{"compound": "In2Al2PAs3", "space_group": "Cm", "method": "Hartree-Fock", "calculated electronic band gap [eV]": 7.11}
{"compound": "FeIr7", "space_group": "Fm-3m", "system": "at 10 GPa", "method": "PBEsol", "remark": "not the ground state", "calculated electronic band gap [eV]": 0.00}
{"compound": "InCd2PN4", "space_group": "Pmn2_1, orthorhombic", "method": "HSE06", "calculated electronic band gap [eV]": 1.47}
{"compound": "MoHfGe", "space_group": "Pnma, orthorhombic", "system": "+4.5% equibiaxial strain in (100)", "method": "WC", "calculated electronic band gap [eV]": 0.00}
{"compound": "AsNO", "space_group": "I2_12_12_1, orthorhombic", "method": "HSE06", "calculated electronic band gap [eV]": 3.91}
{"compound": "Pd2InAl", "space_group": "P4/mmm", "method": "HSE06", "calculated electronic band gap [eV]": 0.00}
{"compound": "Ga5P3Sb2", "space_group": "R3m", "method": "optB86b-vdW", "calculated electronic band gap [eV]": 0.00}
{"compound": "PdNa2O2", "space_group": "R-3m, rhombohedral", "method": "HSE06", "calculated electronic band gap [eV]": 0.00}
{"compound": "CuLaMgP2", "space_group": "P3m1, trigonal", "system": "-2.4% equibiaxial strain in (11-20)", "method": "WC", "calculated electronic band gap [eV]": 0.48}
{"compound": "Al3P2As", "space_group": "I-4m2, tetragonal", "system": "under an applied pressure of 2 GPa", "method": "DD-RSH-CAM", "calculated electronic band gap [eV]": 2.22}
{"compound": "AlCu2BSe4", "space_group": "I-4, tetragonal", "system": "uniaxially strained by +1.5% along [001]", "method": "GW (G₀W₀@r2SCAN)", "calculated electronic band gap [eV]": 2.24}
{"compound": "CuAu-ordered copper indium sulfide", "method": "TPSSh", "calculated electronic band gap [eV]": 0.79, "expt.": "CuInS2 (chalcopyrite, I-42d): band gap 1.55 eV (single crystal, 4.2 K, photoluminescence)"}
{"compound": "TaAuCu", "space_group": "P-6m2", "method": "SG4", "calculated electronic band gap [eV]": 0.00}
{"compound": "Zn2Au3Mo", "space_group": "P4/mmm, tetragonal", "method": "LDA (VWN)", "calculated electronic band gap [eV]": 0.00}
{"compound": "ordered SnS0.2Te0.8", "space_group": "R-3m, rhombohedral", "method": "r2SCAN", "calculated electronic band gap [eV]": 0.00}
{"compound": "sodium gallate (NaGaO2)", "space_group": "I-42d, tetragonal", "system": "under biaxial strain of -3% in the (100) plane, other dimensions fixed", "method": "HSE06", "calculated electronic band gap [eV]": 4.71}
{"compound": "GaAu2CdBa", "space_group": "I-4m2, tetragonal", "method": "PBEsol", "calculated electronic band gap [eV]": 0.00}
{"compound": "lanthanum lutetium oxide (LaLuO3)", "space_group": "R-3, rhombohedral", "method": "B3PW91", "calculated electronic band gap [eV]": 5.75, "expt.": "LaLuO3 (Pnma): optical gap 5.6 eV (at an unstated temperature, on a single crystal)"}
{"compound": "HgGa2Se2", "space_group": "R-3m", "method": "r2SCAN", "calculated electronic band gap [eV]": 1.57}
{"compound": "BaPb2Te3", "space_group": "P-3m1", "system": "on the lattice of BaSn2Te3", "method": "LDA (VWN)", "calculated electronic band gap [eV]": 1.16}
{"compound": "AgHS", "space_group": "Aem2, orthorhombic", "system": "-1.5% equibiaxial strain in (100)", "method": "MVS", "calculated electronic band gap [eV]": 2.52}
{"compound": "Ta3ZrSi3GeTe4", "space_group": "Cm, monoclinic", "method": "SOGGA11", "calculated electronic band gap [eV]": 0.00}
{"compound": "In2ZnHfLi2", "space_group": "I4mm, tetragonal", "method": "OFR2", "calculated electronic band gap [eV]": 0.00}
{"compound": "MnPdLaGe2", "space_group": "F222, orthorhombic", "method": "HISS", "calculated electronic band gap [eV]": 0.00}
{"compound": "Zn4NiSc", "space_group": "P-6m2, hexagonal", "method": "PBEsol", "calculated electronic band gap [eV]": 0.00}
{"compound": "AcLaTl2SeS3", "space_group": "Pm", "method": "optB86b-vdW", "calculated electronic band gap [eV]": 2.09}
{"compound": "SnInTi6", "space_group": "P-6m2, hexagonal", "system": "at the lattice parameters of Ti6InGe", "method": "HSE06", "calculated electronic band gap [eV]": 0.00}
{"compound": "CdI2-type hafnium disulfide", "system": "uniaxially strained by -4.5% along [11-20]", "method": "GW (G₀W₀@LDA)", "calculated electronic band gap [eV]": 1.55, "expt.": "unstrained HfS2 (1T layered, P-3m1): band gap 2.0 eV"}
{"compound": "Cd2SiS4", "space_group": "I-42m, tetragonal", "system": "at the lattice parameters of Hg2SiS4", "method": "LDA", "calculated electronic band gap [eV]": 2.13}
{"compound": "ScCsSeTe", "space_group": "R3m, rhombohedral", "method": "MVS", "calculated electronic band gap [eV]": 1.56}
{"compound": "CsRbK2Cd4As4", "space_group": "C2/m", "method": "LDA", "calculated electronic band gap [eV]": 0.00}
{"compound": "NbHfTiC3", "space_group": "Imm2, orthorhombic", "method": "PBEsol+DMFT", "calculated electronic band gap [eV]": 0.00}